Calculated properties

| compound | symmetry | system | functional | remark | top optical phonon [cm-1] | lab value |
|---|---|---|---|---|---|---|
| InBSb₂ | P-4m2, No. 115 | - | r2SCAN | without LO-TO splitting | 503 | - |
| SrBiS₂Cl | C2/m, No. 12 | - | HSE06 | without LO-TO splitting | 309 | - |
| cubic InP | F-43m, No. 216 | - | LDA | without LO-TO splitting | 307 | highest zone-centre phonon 308.2 cm⁻¹ (zincblende, 4.2 K, quoted from earlier work) |
| Y₃Mg₂Al | P4/mmm, No. 123 | - | SevenNet-l3i5 (machine-learned potential) | without LO-TO splitting | 241 | - |
| RbAg₂F₃ | Immm, No. 71 | - | PBEsol | without LO-TO splitting | 299 | - |
| TaGeAs | I4mm, No. 107 | - | optB88-vdW | without LO-TO splitting | 223 | - |
| Hf₂NbSe₂Te₄ | P3m1, No. 156 | - | r2SCAN+D3(BJ) | without LO-TO splitting | 251 | - |
| BaAuO₄ | P-1, No. 2 | fixed BaCuO₄ cell | PBEsol | without LO-TO splitting | 1171 | - |
| ordered W₀.₇₅Mo₀.₂₅S₀.₇₅Se₁.₂₅ | P3m1, No. 156 | +1% isotropic strain within the (0001) plane | PET-OMAD-S+D3(BJ) (machine-learned potential) | without LO-TO splitting | 415 | - |
| Sr2F2ClBr | P4mm | - | PBEsol | without LO-TO splitting | 300 | - |
| In₂Ga₃AlSb₆ | Pmm2, No. 25 | - | PBEsol | without LO-TO splitting | 314 | - |
| Sc₂InN₃ | I4/mmm, No. 139 | - | PBEsol | without LO-TO splitting | 573 | - |
| hexagonal GeSb4Te7 | P-3m1 | +2.4% uniaxial strain along [1-100] | LDA | without LO-TO splitting | 168 | - |
| Mn2OsSi | Pmmm | +2.4% biaxial strain in the (100) plane, other dimensions held | MACE-MPA-0 (machine-learned potential) | without LO-TO splitting | 272 | - |
| ZnGa₆SnN₈ | P-42m, No. 111 | - | PBEsol | without LO-TO splitting | 709 | - |
| Rb₂CrBr₄ | I4/mmm, No. 139 | - | HSE06 | without LO-TO splitting | 227 | - |
| AgLiSn₂Br₆ | R3, No. 146 | fixed NaLiSn₂Br₆ cell | r2SCAN | without LO-TO splitting | 209 | - |
| LiSbS | C2/m, No. 12 | P = 3 GPa | HSE06 | without LO-TO splitting | 434 | - |
| OsAu₅ | Cmmm, No. 65 | - | PBEsol | without LO-TO splitting | 164 | - |
| AcRhH6 | R-3m | - | PBEsol | without LO-TO splitting | 1946 | - |
| ordered Mg₀.₆Zn₀.₄O | R-3m, No. 166 | -1.6% isotropic strain within the (0001) plane | PBEsol | without LO-TO splitting | 666 | - |
| LiMn₂GaO₄ | I-42m, No. 121 | - | MACE-MPA-0 (machine-learned potential) | not the ground state; without LO-TO splitting | 580 | - |
| ordered Sn₀.₂₅Ge₁.₇₅C | P3m1, No. 156 | - | r2SCAN | without LO-TO splitting | 674 | - |
| Y₃RhZn₂ | P4/mmm, No. 123 | - | HSE06 | without LO-TO splitting | 178 | - |
| Cu₂ZrTe₃ | C2/m, No. 12 | P = 8 GPa | MACE-MPA-0 (machine-learned potential) | without LO-TO splitting | 227 | - |
| Cd4Zn3S5Te2 | R3m | at 4.5 GPa | PET-MAD-S 1.6 (machine-learned potential) | without LO-TO splitting | 345 | - |
| Hg₂ZnSeTe₂ | I-4m2, No. 119 | - | Stillinger-Weber (force field) | without LO-TO splitting | 262 | - |
| SrCdAg₅ | I-4m2, No. 119 | - | PET-OMat-S (machine-learned potential) | without LO-TO splitting | 180 | - |
| bromellite (BeO) | - | - | r2SCAN | without LO-TO splitting | 890 | highest zone-centre phonon 1097 cm⁻¹ (bromellite, Raman) |
| ordered CdSe₀.₂Te₀.₈ | R3m, No. 160 | -1% isotropic strain within the (0001) plane | Stillinger-Weber (force field) | without LO-TO splitting | 238 | - |
| Ni5Cu | P4/mmm | on the lattice of Ni5Ag | r2SCAN | without LO-TO splitting | 247 | - |
| BaSrLu2Se6 | Cm | on the lattice of BaSrSc2Se6 | PBEsol | without LO-TO splitting | 223 | - |